Calculated properties

Compound; Space group; Case; Method; Cell volume per atom [Å³/atom]; experimental value
Ba2YCo4O8; Cmmm; -; PBE; 13.4; -
KLaSn2O6; P4/mmm; +2% biaxial strain in the (001) plane; PBEsol; 13.8; -
L10 AuCu; P4/mmm; +2% (001) biaxial strain; PBE; 15.1; unstrained AuCu (P4/mmm): volume = 14.39 Å³/atom (diffraction)
ZnGeO2; C2/m; under 6 GPa; rev-vdW-DF2; 11.3; -
ScCd3C; Pm-3m; -; LDA; 18.6; -
ZrPtS2Se2; C2/m; -; CHGNet 0.3.0+D3(BJ) (machine-learned potential); 20.4; -
W2MoS9; Cmmm; under 0.5 GPa; GFN1-xTB (tight binding); 27.3; -
HfOs; Pm-3m; -2% (111) biaxial strain; PBE; 16.9; unstrained HfOs (Pm-3m): volume = 16.99 Å³/atom (diffraction)
Sr4BiNbO8; C2/m; -; SevenNet-l3i5 (machine-learned potential); 16.8; -
Fe2PtNi; Pmmm; -; SevenNet-0 (machine-learned potential); 12.3; -
w-BN; P63mc; +0.75% biaxial strain in the (0001) plane; PET-OMAD-S (machine-learned potential); 6.0; unstrained BN (F-43m): volume = 5.91 Å³/atom (diffraction)
SrCu2Sb2; P4/nmm; +1% (001) biaxial strain; r²SCAN; 22.7; -